Simulation summary

r2SCAN gives Sn₂CdMg₂Te₅ (#160) (on the lattice of Mg2CdZn2Te5) a calculated band gap of 0.19 eV.
r2SCAN gives Nb₂GaCrO₈ (#12) a calculated band gap of 2.70 eV.
r²SCAN+SOC gives AuPd₂Zr (#139) (at 5 GPa) a calculated band gap of 0.00 eV.
r2SCAN gives GaVF₆ (#148) (+2.25% biaxial strain in the (0001) plane) a calculated band gap of 1.14 eV.
In experiments on PtSi (phase not stated), the band gap is 0 eV (metallic, no gap). HSE06 gives PtSi (Cmcm) a calculated band gap of 0.00 eV.
RS-DDH gives Ti₂LaKO₆ (#44) a calculated band gap of 3.43 eV.
PBEsol predicts that BaLaSi2Ge2 (P-3m1) (on the lattice of BaLaAl2Ge2) has a calculated band gap of 0.00 eV.
LDA predicts that PbMnSc (#194) has a calculated band gap of 0.00 eV.
HISS gives ScIrGa2 (Cmcm) (at 6 GPa) a calculated band gap of 0.00 eV.
Experimentally, AgAlS2 (I-42d) has a band gap of 3.19 eV (the energy of the direct band-edge exciton, at 300 K, by thermoreflectance spectroscopy, on a single crystal). EV93 predicts that AgAlS2 (P3m1) has a calculated band gap of 2.25 eV.
HISS+SOC predicts that La₂CaSbN (#123) has a calculated band gap of 0.00 eV.
HSE06 predicts that Nb₂TaC₃ (#187) (on the lattice of TaMo2C3) has a calculated band gap of 0.00 eV.
HSE06 gives Hg6SSe5 (P3m1) (on the lattice of Cd6SSe5) a calculated band gap of 0.00 eV.
r2SCAN predicts that Pb₂PtNi (#164) has a calculated band gap of 0.00 eV.
PBEsol+DMFT gives LuRu2GeSi (Fmm2) a calculated band gap of 0.00 eV.
PBEsol gives Ta3W2Ti (P4/mmm) a calculated band gap of 0.00 eV.